Benchmark for SrMg2FeH8 (P-3m1)

Lattice constant c: calculated: DFT (PBE) 6.58 Å | measured: 6.581 Å (powder X-ray diffraction)
Lattice constant a: calculated: DFT (PBE) 4.491 Å | measured: 4.517 Å (powder X-ray diffraction)